crystal	space group	system	theory	remark	result	measured
PbSb2O6-type CaSb2O6	P-31m	-	r2SCAN+rVV10	-	shear modulus 59 GPa; Young's modulus 152 GPa	-
wurtzite InP	P63mc	-	HSE06 hybrid DFT	-	complexity factor of the holes in HSE06 0.8; hole mass in HSE06, in the lightest direction 0.66 mₑ; hole mass in HSE06, in the heaviest direction 0.99 mₑ; least vertical distance from the holes' band to the next, near its edge, in HSE06 0.04 eV; assured complexity factor of the holes in HSE06 0.8; assured density-of-states mass of the holes in HSE06 0.65 mₑ	-
intermetallic Th6MnTl2	P-62m, hexagonal	-	r2SCAN meta-GGA	-	shear modulus 26 GPa; Young's modulus 68 GPa	-
ilmenite sodium niobium oxide(0001)	-	-	r2SCAN meta-GGA	-	ionization potential 5.59 eV	-
praseodymium mercury selenide Pr4HgSe3	I4/mmm, tetragonal	-	r2SCAN+rVV10	-	volume 28.1 Å³/atom	-
silver zinc indium selenide AgZnInSe3	C222_1, orthorhombic	-	r2SCAN+rVV10	-	bulk modulus 59 GPa	-
Ca3GeBr2	C2/m	-	HSE06 hybrid DFT	-	formation energy -1.39 eV/atom	-
lanthanum gold oxide La4Au2O	Cmce, orthorhombic	-	r2SCAN+rVV10	-	magnetic moment 0.00 μB/atom	-
MgVO3	Cmcm	-	r2SCAN meta-GGA	-	shear modulus 37 GPa; Young's modulus 100 GPa	-
lead manganese oxide Pb2Mn3O8	R-3m, rhombohedral	-	r2SCAN+rVV10	-	bulk modulus 61 GPa	-
KCu3O4	Cmmm	-	r2SCAN meta-GGA	-	density 4.18 g/cm³; energy above competing phases 63 meV/atom; cohesive energy 3.89 eV/atom; states at Fermi level 0.02 per eV per atom	-
hafnium zirconium nitride HfZr2N4	Cmcm, orthorhombic	-	HSE06 hybrid DFT	-	calculated least direct gap 0.95 eV; calculated band gap with spin-orbit coupling 0.71 eV	-
BeGeSb2	I-42d, tetragonal	-	r2SCAN meta-GGA	-	bulk modulus 58 GPa	-
lanthanum gadolinium bismuth oxide LaGd15Bi16O48	R3, rhombohedral	-	r2SCAN meta-GGA	-	shear modulus 35 GPa; Young's modulus 92 GPa	-
Ag2BeSnTe4	I-4	-	HSE06 hybrid DFT	-	calculated band gap 1.10 eV	-
gadolinium vanadium oxide GdV2O4	I4_1/amd, tetragonal	-	HSE06 hybrid DFT	-	calculated band gap 0.00 eV	-
InSiS3(0001)	R-3, rhombohedral	-	r2SCAN meta-GGA	-	surface energy 0.03 J/m2	-
manganese iron boride Mn2FeB2	P4/mbm, tetragonal	-	r2SCAN meta-GGA	-	shear modulus 164 GPa; Young's modulus 394 GPa	-
InSn7	P-43m	neutral In vacancy, In-rich	r2SCAN meta-GGA	-	formation energy 1.98 eV	-
PmHO	R-3m, rhombohedral	-	r2SCAN meta-GGA	-	depth of the self-trapped hole's level 2.96 eV; hole self-trapping energy 0.333 eV	-
LaIrGeO	P4/nmm, tetragonal	-	r2SCAN meta-GGA	-	shear modulus 49 GPa; Young's modulus 127 GPa	-
4H-silicon carbide(0001)	P6_3mc, hexagonal	-	r2SCAN meta-GGA	may be polar	surface energy 4.30 J/m2	SiC (hexagonal, P63mc): mean surface energy = 3 J/m²
In12Ta(PF6)11F6	P-3m1, trigonal	-	r2SCAN meta-GGA	-	magnetic moment 0.00 μB/atom	-
barium bismuth indium selenide Ba2BiInSe5	Cmc2_1, orthorhombic	-	HSE06 hybrid DFT	-	calculated least direct gap 2.09 eV; calculated band gap with spin-orbit coupling 1.65 eV	optical gap = 1.4 eV (powder, 298 K, diffuse reflectance)
titanium nitride fluoride(001)	Pmmn, orthorhombic	-	r2SCAN+rVV10	-	ionization potential 6.58 eV	-
barium tetratitanate(001)	Pmmn, orthorhombic	-	r2SCAN+U	-	ionization potential 7.36 eV	-
GeS	Cmcm	-	HSE06 hybrid DFT	-	calculated least direct gap 0.71 eV; calculated band gap with spin-orbit coupling 0.60 eV	GeS (Pnma): smallest direct gap = 1.7 eV (single crystal, 20 K, photoreflectance), band gap = 1.6 eV
BaV4O9	P2/c	-	r2SCAN+U	-	largest atomic moment 0.78 μB; magnetisation 0.00 T; lead of parallel spins over the best other order -3 meV per magnetic atom	-
intermetallic NiRhSn4(112)	P4/mmm, tetragonal	spin-unpolarized	r2SCAN meta-GGA	-	work function 4.53 eV	-
η6-Cu5Sn4	C2, monoclinic	-	RPBE	−2.61 eV and −2.78 eV on other faces	adsorption energy of O less that of OOH by RPBE -2.94 eV	-
HgSn2As2	C2/m	no spin	r2SCAN+rVV10	-	formation energy -0.01 eV/atom	-
intermetallic Hf2Zr2Co2In5	Pbam, orthorhombic	-	r2SCAN meta-GGA	-	bulk modulus 105 GPa	-